DFT results

Task: estimate the PBEsol result for PbF2 (space group Fm-3m) (+1.5% biaxial strain in the (111) plane) (remark: without LO-TO splitting).
Answer: highest Γ-point phonon frequency 248 cm-1
In the lab, unstrained PbF2 (Fm-3m) shows a highest zone-centre phonon of 257 cm⁻¹ (300 K, Raman scattering).

Q: What does PBE+D3(BJ) give for Mo3ReS7Se (space group P3m1) (under biaxial strain of +2% in the (0001) plane, other dimensions fixed) (remark: doubtful)?
A: The electronic DOS in a window of about ±0.4 eV centered on the Fermi energy is 0.266 states/eV per atom and the spin polarization P close to the Fermi level is 18.49 %.

Task: estimate the optB88-vdW result for SnGeSi2O8 (space group Imm2) (+1% uniaxial strain along [010]).
Answer: atomic volume 9.7 Å^3/atom

Task: estimate the LAK result for Ga2SSe2 (space group P3m1) (at 3 GPa).
Answer: electronic DOS in a window of about ±0.2 eV centered on the Fermi energy 0.136 states/eV per atom

Q: What does PBE give for Sr2Mn14In3 (space group R-3)?
A: The atomic volume is 17.7 Å^3/atom.

Q: What does GFN1-xTB (tight binding) give for ordered WS0.75Se1.25 (space group Cm) (+0.75% isotropic strain within the (100) plane) (remark: doubtful)?
A: The effective mass of electrons is 0.67 mₑ.

Q: What does LDA give for ordered Zr0.5Ti0.5Si2 (space group F222) (+1.6% isotropic strain within the (001) plane)?
A: The electronic DOS in a window of about ±0.2 eV centered on the Fermi energy is 0.354 states/eV per atom and the avg. in-plane stress (+ = tension) is 4.864 GPa.

Q: What does PBE give for GeSi4C4Sn (space group P3m1) (+1.6% isotropic strain within the (11-20) plane)?
A: The atomic volume is 13.8 Å^3/atom.

Task: estimate the PBE result for HfNbNi6 (space group P-6m2) (at the lattice parameters of HfZrNi6).
Answer: calculated Eg 0.00 eV

Task: estimate the PET-OMat-S (machine-learned potential) result for NiB (space group P63/mmc) (+2% isotropic strain within the (0001) plane).
Answer: atomic volume 8.7 Å^3/atom
Experiment gives unstrained NiB (Cmcm) a volume of 8.02 Å³/atom (diffraction).

Q: What does PBE give for Ga2AlPAs2 (space group P3m1) (+0.5% biaxial strain in the (0001) plane) (remark: without LO-TO splitting)?
A: The highest Γ-point phonon frequency is 413 cm-1.

Q: What does MACE-MPA-0 (machine-learned potential) give for PdCu3InBi (space group P-6m2)?
A: The atomic volume is 17.5 Å^3/atom.

Q: What does PBEsol give for BaSrZr2O6 (space group Amm2) ([001] axis strained uniaxially by -2.4%)?
A: The effective mass of electrons is 0.48 mₑ.

Q: What does LDA give for InAlAsSb (space group R3m)?
A: The atomic volume is 28.2 Å^3/atom.

Task: estimate the LDA result for a freestanding sheet of MoSe2 (biaxial strain ε∥ = +1%).
Answer: strain energy 2.453 meV per atom and mean in-plane stress (σxx + σyy)/2 (negative in compression) 1.454 N/m

Q: What does PET-OMat-S (machine-learned potential) give for GaAlO3 (space group R3c) (+1.2% biaxial strain in the (0001) plane)?
A: The atomic volume is 9.5 Å^3/atom.

Task: estimate the r2SCAN+D3(BJ) result for CuAu-ordered AlGaN2 (space group P-4m2) (+2% biaxial strain in the (001) plane).
Answer: softest optical mode frequency at q = 0 (negative if unstable) 269.3 cm-1

Q: What does MACE-MPA-0+D3(BJ) (machine-learned potential) give for LuGa2AlO6 (space group Cm)?
A: The G_VRH is 74.42 GPa and the VRH-averaged elastic modulus E is 191.1 GPa.

Q: What does GFN1-xTB (tight binding) give for Nb2Se3 (space group P21/m) ([100] axis strained uniaxially by +2.4%)?
A: The electronic DOS in a window of about ±0.2 eV centered on the Fermi energy is 0.948 states/eV per atom, the strain energy is 3.068 meV per atom and the uniaxial normal stress (compression negative) is 2.075 GPa.

Q: What does PBEsol give for TaSiC2 (space group P63mc) (+2.4% isotropic strain within the (0001) plane)?
A: The electronic DOS in a window of about ±0.2 eV centered on the Fermi energy is 0.335 states/eV per atom, the strain energy is 16.81 meV per atom and the avg. in-plane stress (+ = tension) is 9.245 GPa.

Task: estimate the SevenNet-l3i5 (machine-learned potential) result for WS3 (space group P6/mmm) (remark: doubtful: it includes the strain energy of another functional's geometry).
Answer: relative energy vs. the P4/nmm polymorph 25.17 meV per atom

Task: estimate the r2SCAN+rVV10 result for Ba3ZrNb2O9 (space group P4/mmm).
Answer: electronic DOS in a window of about ±0.4 eV centered on the Fermi energy 0.180 states/eV per atom

Task: estimate the PBE result for Co3Al (space group Immm).
Answer: enthalpy of formation -0.20 eV per atom

Q: What does PBE give for GePb2C3 (space group C2/m)?
A: The calculated Eg is 0.00 eV.

Task: estimate the LDA (VWN) result for SnNaTeSe (space group R3m) (at 8 GPa).
Answer: calculated Eg 0.00 eV

Q: What does rVV10 give for molysite (FeCl3) (remark: doubtful)?
A: The hole effective mass mh* harmonically averaged over directions is 4.753 mₑ.

Q: What does r2SCAN give for Zr4AlN3 (space group P63/mmc) (at the lattice parameters of Ti4AlN3)?
A: The electronic DOS in a window of about ±0.4 eV centered on the Fermi energy is 0.211 states/eV per atom.

Task: estimate the PBEsol result for PtCoNi6 (space group R-3m).
Answer: electronic DOS in a window of about ±0.2 eV centered on the Fermi energy 1.576 states/eV per atom, spin polarization P close to the Fermi level -63.78 % and max. atomic spin moment ms 1.906 μB

Task: estimate the PBEsol result for a freestanding sheet of WReTe4.
Answer: work function Φ 4.39 eV

Q: What does HSE06@PBE give for ordered WSe0.25S1.75 (space group Cm)?
A: The calculated minimum direct energy gap is 1.955 eV.

Q: What does PET-OMat-S (machine-learned potential) give for MnZnTe2 (space group P-3m1) (remark: not the ground state; without LO-TO splitting)?
A: The highest Γ-point phonon frequency is 154 cm-1.

Q: What does PET-OMAD-S (machine-learned potential) give for TaRu (space group P4/mmm) (+3.6% uniaxial strain along [100])?
A: The strain energy is 9.251 meV per atom and the uniaxial normal stress (compression negative) is 2.082 GPa.